Simulation summary

With r2SCAN, we obtain for Fe2VAl (space group P4/mmm) a bulk modulus of 238 GPa.

Calculations on HfTa2C3 (space group Cmcm) with r2SCAN yield a bulk modulus of 306 GPa.

With r2SCAN, we obtain for Sc4TaC4 (space group C2/m) a bulk modulus of 149 GPa.

With r2SCAN, we obtain for SrZn11 (space group I41/amd) a bulk modulus of 82 GPa.

Calculations on Ba10La2Cu3O6N6 (space group Immm) with PBEsol yield a bulk modulus of 75 GPa.

With r2SCAN+U, we obtain for MgWO4 (space group Cmcm) a bulk modulus of 65 GPa. As measured, MgWO4 (wolframite, P2/c) has a bulk modulus of 160 GPa (powder, high-pressure x-ray diffraction).

Calculations on Bi4Ti3O12 (space group I-43d) with r2SCAN yield a bulk modulus of 44 GPa.

With r2SCAN, we obtain for Co2BeSi (space group Fm-3m) a bulk modulus of 241 GPa.

Calculations on orthorhombic NaTaO3 (space group Pnma) with r2SCAN yield a bulk modulus of 134 GPa.

With r2SCAN+rVV10, we obtain for VIO5 (space group P21) a bulk modulus of 31 GPa.

With r2SCAN, we obtain for La2NS (space group R-3m) a bulk modulus of 103 GPa.

Calculations on Zr4TcPd11 (space group I4/mmm) with r2SCAN yield a bulk modulus of 185 GPa.

Calculations on MgCdAs4 (space group P2221) with r2SCAN yield a bulk modulus of 44 GPa.

With r2SCAN+rVV10, we obtain for AlP (space group P-3m1) a bulk modulus of 41 GPa. Measurements on AlP (F-43m) find a bulk modulus of 95 GPa.

Calculations on ZnNiP2S6 (space group Cc) with r2SCAN+rVV10 yield a bulk modulus of 38 GPa.

Calculations on thoreaulite (SnTa2O6) with r2SCAN yield a bulk modulus of 125 GPa.

Calculations on PbZrO4 (space group P2/c) with r2SCAN yield a bulk modulus of 151 GPa.

Calculations on Ho5Os4Ge10 (space group P4/mbm) with r2SCAN yield a bulk modulus of 129 GPa.

Calculations on Nb5WBi2 (space group P4mm) with r2SCAN yield a bulk modulus of 66 GPa.

With r2SCAN, we obtain for Mg3Ni4P4 (space group Immm) a bulk modulus of 139 GPa.

Calculations on CuPt2O3 (space group Ama2) with r2SCAN yield a bulk modulus of 189 GPa.

With r2SCAN, we obtain for Zr5TaC6 (space group C2/m) a bulk modulus of 248 GPa.

With r2SCAN, we obtain for Ti4TaW5N10 (space group Cm) a bulk modulus of 357 GPa.

With PBEsol, we obtain for CeSnGe (space group Cmcm) a bulk modulus of 69 GPa.